Simulation summary

1. GaSe (gallium monoselenide), isolated sheet: DFT-PBEsol electron affinity 3.78 eV
2. orthorhombic ordered Cd₀.₈Zn₀.₂Te [Imm2, no. 44]: PET-MAD-S 1.6 (machine-learned potential) G_H 14.32 GPa, Young's modulus E in the Hill approximation 38.31 GPa
3. monoclinic ordered Sn₀.₀₆₂₅Ge₀.₀₆₂₅Si₀.₈₇₅ [Cm, no. 8]: GFN1-xTB (tight binding) G_H 42.51 GPa, Young's modulus E in the Hill approximation 108.7 GPa, highest zone-center phonon frequency of the computed cell 468.5 1/cm, energy of mixing ΔE_mix (reference states: GeSi₇ and SnSi₇, both in space group C2/m) -0.643 meV per atom, VRH Poisson's ratio 0.279, Vickers hardness H_V from an empirical formula 6.419 GPa
4. Ti₂GaC MAX phase: DFT-PBEsol cell parameter a 3.045 Å, lattice constant c 13.30 Å; vs experiment: a = 3.07, c = 13.52 Å (MAX phase)
5. orthorhombic CsKTe₃ [Cmc2₁, no. 36]: PET-OMat-S (machine-learned potential) minimum optical phonon frequency ω_min at the Γ point (imaginary modes negative) 23.45 1/cm
6. monoclinic PbGeAs₂ [Cm, no. 8]: MACE-MPA-0+D3(BJ) (machine-learned potential) E_form 0.15 eV per atom
7. rhombohedral ordered Ta₀.₅Nb₀.₅C [R3̄m, no. 166], (112̄0) face, 9.4-Å-thick slab: WC vacuum work function 3.74 eV
8. trigonal GeSi₂ [P3m1, no. 156], (112̄0) face, 7.9 Å thick hydrogen-passivated film: HSEsol E_vac − E_VBM 5.12 eV
9. MoSeTe [P-3m1], sheet, 2 layers: rev-vdW-DF2 mean distance to the closest neighbouring atom 2.610 Å, thickness between the outermost atoms 10.11 Å, average spacing between neighboring layers 6.538 Å
10. Y3AlO6 [Cm]: PET-OMAD-S (machine-learned potential) mean atomic volume 13.9 Å³ per atom
11. Ga3AsSb2 [P3m1], (11-20) surface, 6.3 Å film: DFT-PBE electron affinity 4.53 eV
12. HfTe₅ (hafnium pentatelluride), sulfur replacing tellurium (next to 2 Hf and 1 Te) in a sheet, doped with 5% sulfur: DFT-PBE thickness between the outermost atoms 5.338 Å, average distance from the impurity site to the 3 nearest atoms 2.571 Å, areal strain based on area per atom -0.617 %
13. InGaAl2P4 [Cm], (010) surface, 5.9 Å film: LAK calculated minimum direct band gap 0.941 eV
14. monoclinic InGaAl₄As₆ [P2, no. 3]: DFT-r2SCAN cell parameter a 5.751 Å, lattice constant b 5.751 Å, lattice constant c 9.063 Å
15. wurtzite MgTe [P63mc], (10-10) surface, 11.9 Å film: HSE06@PBE E_vac − E_VBM 6.34 eV
16. rhombohedral PdPtSTe [R3m, no. 160]: MS2 calculated E_gap 0.00 eV
17. trigonal Ti₃Ta₅C₄ [P3m1, no. 156], zirconium replacing titanium (site 3 of 3), doped with 16.7% zirconium: DFT-r2SCAN density of states N(E) averaged over approximately E_F ± 0.4 eV 0.583 states/eV per atom
18. cubic AgSn₂ [Fm3̄m, no. 225], (111) face, 3.9-Å-thick slab: optB86b-vdW (remark: doubtful: it includes the strain energy of another functional's geometry) surface energy per unit area 0.55 J/m²
19. 2H-CdI2 [P-3m1], sheet, 1 layer: PBE+D3(BJ) cleaving energy 0.22 J/m²
20. Mg3Sn [Pm-3m], (111) surface, 5.1 Å film: DFT-PBEsol (remark: doubtful: the k-mesh, or the interpolation on it, may be too coarse) density of states N(E) averaged over approximately E_F ± 0.2 eV 0.628 states/eV per atom
21. tetragonal RbGaF₄ [I4̄m2, no. 119], (100) face, 11.1-Å-thick slab: DFT (LDA) electron affinity 3.86 eV
22. rutile-type rhodium(IV) oxide: DFT-PBE (remark: doubtful: it includes the strain energy of another functional's geometry) E_form -0.74 eV per atom; vs experiment: formation enthalpy -245 kJ/mol (extrapolated from measurements at 850 to 1,050 K, at 298 K, from a solid-state electrochemical cell's emf)
23. α′-Ag₃In [Pm3̄m, no. 221]: DFT-r2SCAN density of states N(E) averaged over approximately E_F ± 0.4 eV 0.297 states/eV per atom
24. InN [F-43m], (110) surface, 16.1 Å film: DFT-r2SCAN E_vac − E_VBM 5.28 eV
25. Heusler FeCo₂Ge, neutral iron antisite on the cobalt site, calculated in a cell of 32 atoms: DFT-PBEsol largest atomic spin magnetic moment 2.775 Bohr magnetons
26. 2H-NbS2 [P63/mmc], sheet, 3 layers: PBE+D3(BJ) cleaving energy 0.55 J/m²
27. orthorhombic SrAg₂ [Imma, no. 74], (110) face, 4.1-Å-thick slab: DFT-PBE surface energy per unit area 0.67 J/m²
28. orthorhombic ordered Hf₀.₇₅Ti₀.₂₅O₂ [Immm, no. 71], (010) face, 10.1-Å-thick slab: optB88-vdW E_vac − E_VBM 7.31 eV
29. monoclinic LiAgF₄ [P2₁/c, no. 14]: PBE+D3(BJ) calculated E_gap 1.75 eV
30. rhombohedral ordered MgS₀.₆Se₀.₄ [R3m, no. 160], (112̄0) face, 8.2-Å-thick slab: DFT-HSE06 calculated E_gap 3.98 eV
31. tetragonal ordered Ba₀.₅Sr₀.₅O [P4/mmm, no. 123], (110) face, 8.2-Å-thick slab: PBE+D4 electron affinity 1.20 eV
32. trigonal B₂PSb [P3m1, no. 156], (112̄0) face, 8.7-Å-thick slab: DFT-PBEsol electron affinity 4.56 eV